Computed values

Task: estimate the PBEsol result for LaYO3 (P3m1) (uniaxial strain ε = +0.75% along [0001]) (remark: without LO-TO splitting).
Answer: top zone-centre optical mode 491 cm-1

Q: What does PBE give for In3PAs2 (P3m1) (remark: without LO-TO splitting)?
A: The top zone-centre optical mode is 292 cm-1.

Q: What does PET-OMAD-S (machine-learned potential) give for Os2CdZn4Ga (R-3m) (remark: without LO-TO splitting)?
A: The top zone-centre optical mode is 211 cm-1.

Q: What does PBE give for NbW (Cmmm) (remark: without LO-TO splitting)?
A: The top zone-centre optical mode is 226 cm-1.

Task: estimate the r2SCAN result for stannite-type CuZn2GaS4 (remark: without LO-TO splitting).
Answer: top zone-centre optical mode 354 cm-1

Task: estimate the PBEsol result for wurtzite GeC (P63mc) (at 3 GPa) (remark: without LO-TO splitting).
Answer: top zone-centre optical mode 769 cm-1

Task: estimate the SevenNet-l3i5+D3(BJ) (machine-learned potential) result for cubic K3Bi (uniaxial strain ε = +2% along [110]) (remark: without LO-TO splitting).
Answer: top zone-centre optical mode 116 cm-1

Task: estimate the PBEsol result for LaBiAl2O6 (R32) (remark: without LO-TO splitting).
Answer: top zone-centre optical mode 737 cm-1

Task: estimate the PBEsol result for hawleyite (CdS) (uniaxial strain ε = -2% along [001]) (remark: without LO-TO splitting).
Answer: top zone-centre optical mode 238 cm-1
In experiments on CdS (F-43m), the highest zone-centre phonon is 246 cm⁻¹ (film, 4.1 nm, 100 K, in situ resonant Raman).

Q: What does MACE-MPA-0 (machine-learned potential) give for In3GaN3Sb (Pmm2) (remark: without LO-TO splitting)?
A: The top zone-centre optical mode is 518 cm-1.

Task: estimate the PET-OMAD-S (machine-learned potential) result for HfZrO4 (P-4m2) (remark: without LO-TO splitting).
Answer: top zone-centre optical mode 639 cm-1

Q: What does MEAM (force field) give for MnFe2Co (R-3m) (remark: without LO-TO splitting)?
A: The top zone-centre optical mode is 287 cm-1.

Q: What does PET-OMat-S (machine-learned potential) give for MoCo9 (P-6m2) (remark: without LO-TO splitting)?
A: The top zone-centre optical mode is 269 cm-1.

Task: estimate the PBEsol result for Si2C3 (I-4m2) (remark: without LO-TO splitting).
Answer: top zone-centre optical mode 1011 cm-1

Task: estimate the PBEsol result for wurtzite GaAs (P6_3mc) (remark: without LO-TO splitting).
Answer: top zone-centre optical mode 264 cm-1
When GaAs (P63mc) is measured, the highest zone-centre phonon is 267 cm⁻¹ (nanostructure, Raman scattering at room temperature).

Task: estimate the MACE-MPA-0 (machine-learned potential) result for MnPdCoNi5 (Pmm2) (remark: without LO-TO splitting).
Answer: top zone-centre optical mode 241 cm-1

Task: estimate the r²SCAN+D3(BJ) result for BAl3Sb2As2 (Amm2) (remark: without LO-TO splitting).
Answer: top zone-centre optical mode 504 cm-1

Q: What does PBE give for LiBr (P63/mmc) (-3% biaxial strain in the (10-10) plane, other dimensions held) (remark: doubtful; without LO-TO splitting)?
A: The top zone-centre optical mode is 414 cm-1.
When LiBr (Fm-3m) is measured, the highest zone-centre phonon is 171 cm⁻¹ (film, 295 K, far-infrared transmission minimum).

Q: What does PBE give for Ti5MoC6 (C2/m) (remark: without LO-TO splitting)?
A: The top zone-centre optical mode is 722 cm-1.

Q: What does MACE-MPA-0 (machine-learned potential) give for CdZnAl4O8 (F-43m) (remark: without LO-TO splitting)?
A: The top zone-centre optical mode is 787 cm-1.

Q: What does SevenNet-0 (machine-learned potential) give for Na3Cl2Br (I4/mmm) (remark: without LO-TO splitting)?
A: The top zone-centre optical mode is 165 cm-1.

Q: What does PBEsol give for GeSi11 (Pmm2) (uniaxial strain ε = +3% along [010]) (remark: without LO-TO splitting)?
A: The top zone-centre optical mode is 501 cm-1.

Task: estimate the PBEsol result for AuLi2AsSe4 (P-42m) (remark: without LO-TO splitting).
Answer: top zone-centre optical mode 359 cm-1

Task: estimate the WC result for ε-CoSi (remark: without LO-TO splitting).
Answer: top zone-centre optical mode 441 cm-1
In experiments on CoSi (P213), the highest zone-centre phonon is 420 cm⁻¹ (single crystal, infrared reflectivity).